[r2SCAN-L] perovskite KCoF3 [Pm-3m]: volume = 13 Å³/atom [experiment: volume 13.49 Å³/atom (diffraction)]
[OFR2] tetragonal ZnF2: single-crystal elastic constant C33 = 200 GPa, single-crystal elastic constant C44 = 34.2 GPa, single-crystal elastic constant C66 = 83.0 GPa [experiment: C33 192.2 GPa, C44 39.5 GPa, C66 80.7 GPa]
[r2SCAN] tetragonal Ru2Ge3: cell parameter a = 5.738 Å, c-axis length = 9.281 Å [experiment: a = 5.67, c = 9.184 Å (diffraction)]
[HSEsol] YNi2B2C [I4/mmm]: single-crystal elastic constant C33 = 270 GPa, single-crystal elastic constant C44 = 70.2 GPa, single-crystal elastic constant C66 = 132 GPa [experiment: C33 256.1 GPa (77 K, ultrasonic phase method), C44 64.3 GPa (77 K, ultrasonic phase method), C66 142 GPa (single crystal, 300 K, resonant ultrasound spectroscopy)]
[optB88-vdW] spinel CuRh2S4 [Fd-3m]: longitudinal sound speed = 5.32 km/s, v_T = 2.46 km/s, Debye temperature θ_D = 319 K
[PBE0] rhombohedral NiS: ΔH_f = -0.6 eV/atom [experiment: formation enthalpy -82 kJ/mol (millerite, 298.15 K)]
[G₀W₀@r2SCAN, plus r2SCAN's shift by spin-orbit coupling] tetragonal Ga5Ba4LiSe12 [P-42_1c, #114], on the r2SCAN+rVV10 structure: calculated bandgap = 3.4 eV
[PBE0] rhombohedral BiAgP2Se6 [R-3, #148]: ΔH_f = -0.2 eV/atom
[revTPSS] cadmium ferrite (Fe2CdO4): calculated smallest direct gap = 0.83 eV [experiment: Fe2CdO4 (alloy, Fd-3m): smallest direct gap 2.1 eV (film, 130 nm, optical absorption)]
[OFR2] cohenite (Fe3C): volume = 9 Å³/atom [experiment: volume 9.68 Å³/atom (180 K, diffraction)]
[r2SCAN] cubic Ta2Sn2O7 [Fd-3m, #227]: volume = 14 Å³/atom [experiment: volume 13.08 Å³/atom (diffraction)]
[rev-vdW-DF2] hexagonal GaS: cell parameter a = 3.611 Å, c-axis length = 15.579 Å [experiment: a = 3.59, c = 15.49 Å (hexagonal, layered)]
[BEEF-vdW] orthorhombic Rb4GeP4Se12 [Pca2_1, #29]: volume = 34 Å³/atom [experiment: volume 30.18 Å³/atom (293 K, diffraction)]
[r2SCAN] orthorhombic LaGaO3 [Pnma]: bulk modulus = 180 GPa [experiment: bulk modulus 172 GPa (isothermal equation of state from diffraction to 2.2 GPa)]
[revPBE] stannite ZnCu2GeSe4 [I-42m, #121]: volume = 23 Å³/atom [experiment: volume 21.73 Å³/atom (diffraction)]
[B3LYP] layered perovskite RuSr2O4 [I4/mmm, #139]: ΔH_f = -2.3 eV/atom
[PBE0] tetragonal Pb2CsBr5 [I4/mcm, #140]: cell parameter a = 8.545 Å, c-axis length = 15.955 Å [experiment: a = 8.493, c = 15.179 Å (layered tetragonal, single crystal, 300 K, single-crystal XRD)]
[HSE06] monoclinic In3CuK2Se6 [C2/c, #15]: volume = 30 Å³/atom [experiment: volume 28.88 Å³/atom (293 K, diffraction)]
[HSEsol] Heusler SnNiCu2: volume = 13 Å³/atom [experiment: volume 13.26 Å³/atom (diffraction)]
[optB86b-vdW] skutterudite Ru4LaSb12: volume = 24 Å³/atom
[vdW-DF3-opt2] spinel-type K2CdC4N4: volume = 24 Å³/atom [experiment: volume 24.06 Å³/atom (diffraction)]
[PBE] BiTeI [P3m1] (remark: without LO-TO splitting): highest phonon wavenumber at q = 0 (without LO–TO splitting) = 145 cm-1 [experiment: highest zone-centre phonon 150 cm⁻¹ (trigonal layered ambient-pressure phase, single crystal, polarised Raman spectroscopy)]
[r2SCAN+D4] Ba2YTaO6 [Fm-3m]: volume = 15 Å³/atom
[r2SCANh] dimorphite (As4S3): ΔH_f = -0.1 eV/atom
[HSEsol] BN [F-43m]: calculated bandgap = 5.7 eV [experiment: band gap 6.3 eV (zincblende, single crystal, indirect, band edge emission)]
[r2SCAN+D3] Bi3FeMo2O12 [C2/c] (remark: D3 may have made this false): ΔH_f = -1.8 eV/atom
[LDA] AlB2-type TaB2: single-crystal elastic constant C33 = 498 GPa, single-crystal elastic constant C44 = 239 GPa, single-crystal elastic constant C66 = 251 GPa
[QSGW] Na2In2GeS6 [Cc], on the r2SCAN+rVV10 structure: calculated bandgap = 4.6 eV [experiment: band gap 3.17 eV (powder, 298 K, UV-vis diffuse reflectance)]
[PBEsol] HoRh2 [Fd-3m]: cell parameter a = 7.412 Å [experiment: a = 7.425 Å (diffraction)]
[revPBE] B20 CoSi: rigidity modulus μ of the isotropic aggregate = 113 GPa, effective isotropic Young modulus Y = 287 GPa, isotropic Poisson's ratio = 0.274, single-crystal elastic constant C11 = 353 GPa, single-crystal elastic constant C12 = 141 GPa, single-crystal elastic constant C13 = 141 GPa [experiment: C11 354.3 GPa (single crystal, 6.5 K, sound velocities), C12 131.3 GPa (single crystal, 300 K)]
[PBE0] chalcopyrite GaCuS2: bulk modulus = 80 GPa [experiment: bulk modulus 96 GPa]
[LDA] cubic SrF2: static relative permittivity = 7 [experiment: static permittivity 6.45 (single crystal, 300 K, at 8.5 GHz)]